First-principles data

compound & space group & case & theory & remark & result & experiment \\
\hline
tetragonal LaAg$_2$Sn$_2$ intermetallic & I4/mmm & - & LAK & - & D(E) averaged from about 0.2 eV below to about 0.2 eV above E$_F$ 0.241 states/eV per atom & - \\
monoclinic AgBiTe (silver bismuth telluride) & C2/c & - & HSE06 & - & E$_f$ -0.07 eV/atom & - \\
PtSnMoTe6 & P3m1 & - & LDA & - & D(E) averaged from about 0.2 eV below to about 0.2 eV above E$_F$ 0.630 states/eV per atom & - \\
orthorhombic Ti$_3$Ga$_3$Al$_2$ intermetallic & Pmmm & - & HSE06 & without LO-TO splitting & top zone-centre optical mode 333 cm-1 & - \\
tetragonal PbHg$_4$S$_3$Se$_2$ & I4mm & - & LAK & doubtful: it includes the strain energy of another functional's geometry & E$_f$ 0.01 eV/atom & - \\
Pt2Mo-type VNi$_2$ & - & +3% shear, axes [010] and [100] & r2SCAN & - & mean nearest-neighbour distance 2.470 angstrom; shortest bond length from V to its first coordination sphere 2.481 angstrom; longest V–X distance (X = first-shell neighbor) 2.534 angstrom & - \\
tetragonal V$_2$ReAl intermetallic & P4$_2$/mmc & - & PET-OMat-S (machine-learned potential) & - & bulk modulus 200 GPa & - \\
Sr4CuAuSb2 & P4/mmm & - & optB88-vdW & - & Voigt–Reuss–Hill shear modulus 24.72 GPa; Young's modulus (Voigt–Reuss–Hill average) 61.31 GPa; elastic modulus C$_{11}$ 71.73 GPa; elastic modulus C$_{12}$ 29.82 GPa; elastic modulus C$_{13}$ 17.49 GPa & - \\
MgCd5ZnTe7 & R3m & +2% uniaxial strain along [11-20] & PET-OMAD-S (machine-learned potential) & - & total energy per atom referenced to zero strain 1.497 meV/atom; stress along the uniaxial loading direction (positive for tension) 0.738 GPa & - \\
MnCo2Al & Fm-3m & +1.6% biaxial strain in the (110) plane, other dimensions held & PBEsol & doubtful & near-E$_F$ spin polarization 77.19 % & - \\
triclinic C$_7$H$_7$NO$_3$S & P-1 & pressure: 4 GPa & r²SCAN+D3(BJ) & - & unit-cell edge length a 5.822 angstrom; b 7.155 angstrom; lattice constant c 7.623 angstrom; density 1.956 g/cm^3; mean nearest-neighbour distance 1.178 angstrom; shortest bond length from N to its first coordination sphere 1.223 angstrom & C7H7NO3S (P-1): a = 6.152, b = 7.855, c = 7.994 Å (single crystal, 120 K, single-crystal X-ray diffraction, on the paper's own axes) \\
rhombohedral HgIn$_4$Sb$_4$Se & R3m & - & PET-OMat-S (machine-learned potential) & - & average volume per atom 35.6 Å³/atom & - \\